InGaPAs in P-4m2
functional: PBE0@PBE
calculated Eg^dir: 1.830 eV

Mg3Zn2O5 in R-3m
functional: vdW-DF-cx
calculated Eg^dir: 2.848 eV

rhombohedral AlGaO3 in R3c, No. 161, lattice fixed to that of InAlO3
functional: GGA-PBE
calculated Eg^dir: 2.508 eV
experiment: AlGaO3 (alloy, R-3c): band gap 6.45 eV (film, XPS energy-loss onset)

ScAl3O6 in P-3m1, -1% biaxial strain in the (0001) plane
functional: HSE
calculated Eg^dir: 6.196 eV

monoclinic GeN4Si2 in Pm, No. 6
functional: LDA
calculated Eg^dir: 3.829 eV

monoclinic ordered Ge1.5Sn1.5N4 in Cc, No. 9
functional: r²SCAN
calculated Eg^dir: 1.647 eV

LiBC in P63/mmc
functional: HSE
calculated Eg^dir: 1.907 eV

tetragonal hafnia
functional: HSE
calculated Eg^dir: 6.308 eV
experiment: HfO2 (monoclinic, P21/c): smallest direct gap 5.61 eV (powder, 300 K, diffuse reflectance)